DFT results

Task: estimate the DFT-PBEsol result for BaPbSn₂O₆ in Pmm2 (-3% biaxial strain in the (010) plane).
Answer: volume 13.3 Å³/atom

Q: What does DFT-PBEsol give for Pb₄ZnSeTe₄ in I4/mmm?
A: The volume is 31.2 Å³/atom.

Task: estimate the GFN1-xTB (tight binding) result for ordered Sn₀.₃Si₀.₇ in Cm.
Answer: volume 24.6 Å³/atom

Q: What does DFT (r2SCAN) give for LaPd₆Bi in P4/mmm?
A: The volume is 18.0 Å³/atom.

Task: estimate the r2SCAN+rVV10 result for Cu₂MoCl₆ in R-3.
Answer: volume 21.4 Å³/atom

Q: What does SevenNet-0 (machine-learned potential) give for NbAu₃ in Pmmn?
A: The volume is 17.9 Å³/atom.

Task: estimate the HSEsol result for RbInBiH in P3m1.
Answer: volume 30.2 Å³/atom

Task: estimate the r2SCAN+rVV10 result for TiSn2Pt2S10 in P3m1.
Answer: volume 20.6 Å³/atom

In experiments on AlAs (F-43m), the volume is 22.67 Å³/atom (diffraction).
Task: estimate the hybrid DFT (HSE06) result for NiAs-type AlAs in P63/mmc.
Answer: volume 18.0 Å³/atom

Q: What does DFT (r2SCAN) give for LaHfNbO₆ in P312?
A: The volume is 14.2 Å³/atom.

Measurements on NpBr3 (P63/m) find a volume of 29.73 Å³/atom (diffraction).
Task: estimate the r2SCAN-L result for NpBr3 in P63/m.
Answer: volume 30.2 Å³/atom

In experiments on CdSe (P63mc), the volume is 28.05 Å³/atom (diffraction).
Q: What does DFT-PBEsol give for zinc-blende CdSe in F-43m?
A: The volume is 28.2 Å³/atom.

Task: estimate the hybrid DFT (HSE06) result for MgHg3S4 in R3m.
Answer: volume 25.2 Å³/atom

Q: What does GAM give for Co₂Al₃ in P-3m1?
A: The volume is 13.5 Å³/atom.

Task: estimate the hybrid DFT (HSE06) result for Y₄Rh₂Co₂BC in I4/mmm (remark: doubtful).
Answer: volume 18.0 Å³/atom

Task: estimate the rVV10 result for TaSe₅ in Cmcm (at 4.5 GPa).
Answer: volume 22.4 Å³/atom

Measurements on unstrained V5Ge3 (P63/mcm) find a volume of 14.23 Å³/atom (diffraction).
Q: What does DFT-PBEsol give for V₅Ge₃ in P6₃/mcm (+1.5% biaxial strain in the (0001) plane)?
A: The volume is 13.9 Å³/atom.

Q: What does vdW-DF3-opt1 give for ordered Hf₀.₈Ti₀.₂S₀.₈Se₁.₂ in P3m1?
A: The volume is 22.7 Å³/atom.

Q: What does DFT-PBEsol give for Na4GaBr5 in C2/m?
A: The volume is 26.7 Å³/atom.

Task: estimate the MEAM (force field) result for Mn₃FeCo₂Ni₆ in Pmm2 (+2% biaxial strain in the (001) plane).
Answer: volume 11.7 Å³/atom

Task: estimate the hybrid DFT (HSE06) result for LaNi2O4 in I41/a.
Answer: volume 11.6 Å³/atom

Q: What does PET-OMat-S (machine-learned potential) give for Zr₂TaC₂ in C2/c?
A: The volume is 14.8 Å³/atom.

Task: estimate the DFT (LDA) result for MgCu₂F₆ in P-31m.
Answer: volume 10.5 Å³/atom

Task: estimate the hybrid DFT (HSE06) result for ZnPd₂Ag in Fm-3m.
Answer: volume 15.3 Å³/atom

Q: What does optB86b-vdW give for ordered SnS₀.₂₅Se₀.₇₅ in C2/m?
A: The volume is 26.4 Å³/atom.

When C4N5S3 (P-1) at ambient pressure is measured, the volume is 13.91 Å³/atom (293 K, diffraction).
Q: What does HSE06+D3(BJ) give for C₄N₅S₃ in P-1 (at 1 GPa)?
A: The volume is 12.8 Å³/atom.

Experimentally, Cu2ZnSnS4 (I-4) has a volume of 20.02 Å³/atom (293 K, diffraction).
Task: estimate the DFT-PBEsol result for Cu₂ZnSnS₄ in Aem2.
Answer: volume 19.6 Å³/atom

Task: estimate the AM05 result for CdAuSn in F-43m.
Answer: volume 22.9 Å³/atom

Task: estimate the DFT-PBEsol result for ZrNi2P2 in I4/mmm.
Answer: volume 12.7 Å³/atom

Q: What does DFT-PBEsol give for Zr6CAs in R-3?
A: The volume is 19.5 Å³/atom.

Task: estimate the HSE06+D3 result for CH₄N₂O in Pnma (at 6 GPa).
Answer: volume 6.6 Å³/atom

Q: What does HISS+SOC give for In8N7Sb in P-4m2?
A: The volume is 16.9 Å³/atom.